crystal, symmetry, case, experiment, method, remark, result
tetragonal Al₂CoCu, P4/mmm, -, -, revPBE, -, Debye temperature from elastic constants 501.7 K
alpha-gallium mononitride, -, "+1.5% biaxial strain in the (0001) plane, other dimensions held", "unstrained GaN (P63mc): highest zone-centre phonon 692 cm⁻¹ (300 K, inelastic x-ray scattering)", Tersoff (force field), without LO-TO splitting, highest phonon wavenumber at q = 0 (without LO–TO splitting) 758 cm⁻¹
trigonal C₄PdPtRb₄, P3̄m1, -, -, GGA-PBEsol, doubtful, directionally averaged hole effective mass (harmonic mean) 0.515 mₑ
tetragonal AlGa₂NSb₂, I4̄m2, -2% biaxial strain in the (110) plane, -, GGA-PBE, -, lattice parameter along the a axis 3.986 Å; length of lattice vector c 17.04 Å; mass per unit volume 5.208 g/cm^3; mean nearest-neighbour distance 2.388 Å; shortest bond length from Sb to its first coordination sphere 2.604 Å; maximum distance from Sb to its first-shell neighbors 2.632 Å